Computed values

Task: estimate the DFT (LDA) result for LaCa2S3 in P-3m1, trigonal.
Answer: atomic volume 22.3 Å³ per atom

Q: What does PET-MAD-S 1.6 (machine-learned potential) give for dichromium nitride in P63/mmc, hexagonal?
A: The atomic volume is 9.1 Å³ per atom.
In the lab, Cr2N (P-31m) shows a volume of 9.97 Å³/atom (diffraction).

Task: estimate the DFT-PBEsol result for W3Al2Ta in P4/mmm, tetragonal.
Answer: atomic volume 15.6 Å³ per atom

Task: estimate the optPBE-vdW result for AlAu2Ag2 in C2/m, monoclinic (remark: doubtful: it relaxed to a cell whose proportions differ from the given one's by over 8%).
Answer: atomic volume 17.7 Å³ per atom

Q: What does DFT-r2SCAN give for SnPb2S2Te in P-3m1, trigonal (uniaxial strain ∥ [0001]: +1.2%)?
A: The atomic volume is 28.6 Å³ per atom.

Q: What does DFT-r2SCAN give for NaSnH in P21/m?
A: The atomic volume is 21.5 Å³ per atom.

Task: estimate the DFT-r2SCAN result for TiSi5C6 in P3m1, trigonal.
Answer: atomic volume 10.8 Å³ per atom

Q: What does DFT (LDA) give for Cu2CdSnS2Se2 in Fmm2?
A: The atomic volume is 21.8 Å³ per atom.

Q: What does SCAN give for SnTe3 in P4/mmm, tetragonal?
A: The atomic volume is 31.6 Å³ per atom.

Task: estimate the DFT (LDA) result for InGa5NPBi4 in Pmm2, orthorhombic.
Answer: atomic volume 25.3 Å³ per atom

Task: estimate the r2SCAN+rVV10+SOC result for WPd2 in Immm.
Answer: atomic volume 14.7 Å³ per atom

Q: What does DFT-PBEsol give for AgRbAsCl6 in C2, monoclinic?
A: The atomic volume is 30.5 Å³ per atom.

Q: What does DFT-PBEsol give for RaLi2GeSe4 in I-42m, tetragonal (-0.8% (001) biaxial strain)?
A: The atomic volume is 25.8 Å³ per atom.

Task: estimate the DFT-PBEsol result for Mg2RuInGa2 in C2/m.
Answer: atomic volume 17.8 Å³ per atom

Q: What does N12 give for Pd2Mg2Ca in I4/mmm, tetragonal?
A: The atomic volume is 20.6 Å³ per atom.

Q: What does PET-MAD-S 1.6+D3(BJ) (machine-learned potential) give for CdLiRbSe2 in I-4m2, tetragonal?
A: The atomic volume is 26.2 Å³ per atom.

Task: estimate the N12 result for VTiZrSi6 in Cm, monoclinic.
Answer: atomic volume 14.2 Å³ per atom

Q: What does DFT-PBEsol give for Rb2CaCd2O4 in C2/m?
A: The atomic volume is 18.4 Å³ per atom.

Q: What does PET-OMAD-S (machine-learned potential) give for GaLa2Si3 in Pmm2, orthorhombic?
A: The atomic volume is 21.3 Å³ per atom.

Q: What does vdW-DF3-opt2 give for NbAl3 in Pm-3m?
A: The atomic volume is 15.9 Å³ per atom.

Q: What does BLYP give for calcium peroxide in Cmcm, orthorhombic?
A: The atomic volume is 15.0 Å³ per atom.

Q: What does DFT-HSE06 give for CdI2-type palladium ditelluride?
A: The atomic volume is 24.4 Å³ per atom.
Experiment gives it a volume of 23.90 Å³/atom (113 K, diffraction).

Task: estimate the optB88-vdW result for AgCaP in P63/mmc, hexagonal.
Answer: atomic volume 21.2 Å³ per atom
When AgCaP (P-62m) is measured, the volume is 19.93 Å³/atom (diffraction).

Task: estimate the PET-OMAD-S (machine-learned potential) result for Rh5Nb in Cmmm, orthorhombic (-1.2% (001) biaxial strain).
Answer: atomic volume 13.8 Å³ per atom